[PBEsol] orthorhombic Au1 V5 (Cmmm): compression modulus = 203 GPa
[HSE06] tetragonal ordered Hf₀.₅Zr₀.₅O₂ (I4̄m2), P = 10 GPa: calculated band gap = 5.53 eV
[HSE06] CuPb2As3 (Cc): ΔHf = 0.06 eV/atom
[PBEsol] trigonal N4 V1 W3 (P3m1) (remark: without LO-TO splitting): highest-frequency Γ mode without LO–TO splitting = 748 cm-1
[LAK] tetragonal Ba3 Co1 N2 O1 (P4/mmm): maximum local spin moment = 2.312 μB
[r2SCAN-L] monoclinic As3 B1 Ga1 In1 (Cm): calculated band gap = 0.42 eV
[r2SCAN] tetragonal ordered Sn₀.₆Si₀.₄ (I4₁/amd): min. optical phonon freq. at Γ (imag. as negative) = 40.24 cm-1
[PET-OMat-S (machine-learned potential)] tetragonal Bi1 Sb1 Sc2 Se2 (P4mm): maximum zone-centre vibrational frequency of the computational cell = 224.0 cm-1, mixing enthalpy with respect to P4/nmm ScSbSe and P4/nmm ScBiSe = 0.315 meV per atom
[r2SCAN] rhombohedral Ca1 Si1 Zn2 (R3̄m): mass density = 4.139 g/cm3, mean nearest-neighbour distance = 2.643 Å, lattice constant a = 4.117 Å, lattice parameter c = 16.31 Å, ⟨d⟩ from the Zn site to its 6 NNs = 2.668 Å
[LDA (VWN)] orthorhombic Al3 Cu6 Mo1 Ta2 (Cmmm): DOS within ~0.4 eV of EF = 0.420 states/eV per atom
[r2SCAN] trigonal Cd1 Cs1 Li1 O2 (P3m1): ΔHf = -1.38 eV/atom
[HSE06] tetragonal C4 Hf2 Nb1 Ta1 (I4/mmm) (remark: doubtful: it includes the strain energy of another functional's geometry): ΔHf = -0.90 eV/atom
[PBEsol] SrAg5 (P6/mmm): DOS within ~0.2 eV of EF = 0.411 states/eV per atom
[r2SCAN+D3(BJ)] IrO2 (P42/mnm): average volume per atom = 10.5 Å³ per atom [experiment: volume 10.68 Å³/atom (diffraction)]
[PBEsol] BaTiN2 (P4/nmm): average volume per atom = 15.5 Å³ per atom
[PBEsol] tetragonal Al1 Cu1 Hg2 Se4 (I4̄): compression modulus = 61 GPa